Calculated properties

Calculations on BaSnS3 in C2/m with HSEsol yield a volume of 25 Å³/atom. Calculations on ordered Si0.5Ge0.5 in #156 with DFT-r2SCAN yield a volume of 21 Å³/atom. Calculations on InBPAs in #25 with DFT (LDA) yield a volume of 18 Å³/atom. Calculations on Rb2Cd2F4BrCl in I4mm (at 2 GPa) with WC yield a volume of 21 Å³/atom. With DFT (LDA), we obtain for ordered Zr0.25Ti0.75Te2 in #166 (-1.5% uniaxial strain along [1-100]) a volume of 26 Å³/atom. With DFT-PBEsol, we obtain for Cs2Sn2Cl5I in Amm2 a volume of 36 Å³/atom. With GFN1-xTB (tight binding), we obtain for Si2Ge3C in Imm2 (-0.5% biaxial strain in the (001) plane) a volume of 19 Å³/atom. With r2SCAN+SOC, we obtain for CrSi2-type tantalum digermanide a volume of 16 Å³/atom. In the lab, it shows a volume of 15.79 Å³/atom (diffraction). With PET-MAD-S 1.6 (machine-learned potential), we obtain for Cd4Mg2S3Se3 in #156 (-1% biaxial strain in the (0001) plane) a volume of 26 Å³/atom. With DFT-HSE06, we obtain for Ti2SO2 in #5 a volume of 13 Å³/atom. With DFT-PBEsol, we obtain for PdAu2 in #139 a volume of 16 Å³/atom. Calculations on GaInAsP in #115 with DFT-PBEsol yield a volume of 24 Å³/atom. Calculations on HgCdBe2Se4 in #82 with MACE-MPA-0+D3(BJ) (machine-learned potential) yield a volume of 22 Å³/atom. Calculations on In4ScLa in #191 with r2SCAN+SOC yield a volume of 26 Å³/atom. Calculations on AlCu3 in #44 with SOGGA yield a volume of 12 Å³/atom. With r2SCAN+rVV10, we obtain for MnNi3Ga2 in P-3m1 (+1.5% biaxial strain in the (0001) plane) a volume of 12 Å³/atom.